DFT results

According to PBE, the (11-20) InGaPAs surface (R3m, no. 160) (film thickness 6.2 Å) has a specific surface energy of 0.6 J/m².
At the LDA level, a thin film exposing the (111) face of NiAs2 (~10 Å thick, outermost As replaced by Bi) shows a density of states within about 0.2 eV of the Fermi energy of 0.638 states/eV per atom.
According to PBE+D3(BJ), the (110) Li3As surface (Fm-3m, no. 225) (film thickness 15.2 Å) has an ionization potential (IP) of 4.0 eV.
According to PBEsol, the (001) surface of Mg2ZnSi2 (P2/c) (13.3 Å film) has an average nearest-neighbor distance of 2.563 Å, a geometric slab thickness excluding atomic radii of 12.47 Å and a shortest interatomic contact of 2.394 Å.
At the PBEsol level, neutral antisite Mn on the Sn sublattice in MnTi2SnO6 (R3, no. 146) (40-atom supercell) shows a net spin magnetization integrated over the cell of 25 Bohr magnetons and a maximum local spin moment of 4.410 Bohr magnetons.
At the PBE0@PBE level, NaYS2 (R-3m) shows a calculated minimum direct band gap of 5.000 eV.
At the HSE03 level, MgZnHgTe3 (Imm2) shows a calculated minimum direct band gap of 1.359 eV.
At the PBEsol level, a thin film exposing the (111) face of IrSi2 (~10 Å thick, outermost Si replaced by Al) shows an electron work function of 4.1 eV.
According to HSE06@PBE, a thin film exposing the (101) face of HfO2 (~9 Å thick, outermost O replaced by Se) has an ionization potential (IP) of 6.3 eV.
According to r2SCAN, the (001) B20 RuSi surface (film thickness 11.8 Å) has a calculated band gap of 0.0 eV. As measured, bulk RuSi (P213) has a band gap of 0.31 eV (activated resistivity).
At the LDA level, a two-dimensional crystal of Bi2Te3 (R-3m, no. 166) (1-layer) shows an ionization potential (IP) of 5.5 eV. As measured, Bi2Te3 (R-3m) has an ionisation energy of 5.3 eV (photoemission threshold).
According to PBEsol0, a substitutional Ti impurity at the Zr site in vacancy-ordered double perovskite Cs2ZrI6 (1 in every 4 substituted) has a calculated widest band gap in the vicinity of the Fermi level of 2.816 eV and a calculated highest occupied to lowest unoccupied eigenvalue gap of 2.816 eV.
According to PBE, the (11-20) TaSiC2 surface (P3m1, no. 156) (film thickness 4.8 Å) (remark: doubtful: it includes the strain energy of another functional's geometry) has a specific surface energy of 2.0 J/m².
At the HSE06@PBE level, the (110) rutile GeO2 surface (P42/mnm, no. 136) (film thickness 15.7 Å) shows an ionization potential (IP) of 9.2 eV.
At the PBE+D3(BJ) level, the (101) Bi2O2Se surface (I4/mmm, no. 139) (film thickness 7.4 Å) shows an ionization potential (IP) of 4.7 eV. When Bi2O2Se (I4/mmm) is measured, the ionisation energy is 5.1 eV (n-type, valence band level).
At the PBEsol level, ScCu2InO4 (P-3m1, no. 164) (with -1% equibiaxial strain applied parallel to (0001)) shows a lattice constant a of 3.220 Å and a c-axis length of 11.48 Å.
According to LDA, Sc8Cu3AgAl4 (Pm-3m, no. 221) (remark: doubtful: the cell and its end members may not have kept one structure) has an energy of mixing ΔE_mix (reference states: Sc2CuAl and Sc2AgAl, both in space group Fm-3m) of -1.491 meV/atom.
According to PBE+D3(BJ), a two-dimensional crystal of Bi2ScSbSe2Te4 (Pm, no. 6) (2-layer-thick film) has an average nearest-neighbor distance of 2.892 Å, an out-of-plane distance between the outermost atoms of 17.18 Å and an average layer-to-layer distance of 9.924 Å.
At the PBE level, a two-dimensional crystal of VReSe2S2 (remark: doubtful) shows an electron affinity of 4.3 eV.
At the r2SCAN level, the (11-20) Ca3S2Se surface (P-6m2, no. 187) (film thickness 8.0 Å) shows an electron affinity of 2.1 eV.
At the PBE+D3 level, the (010) In2GaSb3 surface (Imm2, no. 44) (film thickness 13.5 Å) shows a specific surface energy of 0.5 J/m².
According to MACE-MPA-0 (machine-learned potential), the (100) surface of Sb2Te3 (Immm) (6.5 Å film) has a specific surface energy of 0.2 J/m².
According to revTPSS, Ta2AsP (Imm2, no. 44) (remark: doubtful: the average over energy may be far from the value at the Fermi level itself, and can even change the other way) has a density of states within about 0.4 eV of the Fermi energy of 0.198 states/eV per atom.
According to HSE06@PBE, a two-dimensional crystal of In4TeSeS2 (Cm, no. 8) (1-layer) (remark: doubtful) has an electron affinity of 3.9 eV.